First-principles data

DFT (r2SCAN) run on ThCdNAs in R-3m, no. 166, under uniaxial strain of +1.5% in the [11-20] direction finished: energy relative to the unstrained cell = 1.792 meV/atom, uniaxial stress, positive in tension = 1.821 GPa
PET-OMat-S (machine-learned potential) run on monoclinic Lu2O3 in C2/m, no. 12 (remark: without LO-TO splitting) finished: highest zone-center phonon = 627 cm⁻¹; vs experimental value: Lu2O3 (Ia-3): highest zone-centre phonon 612 cm⁻¹ (Raman)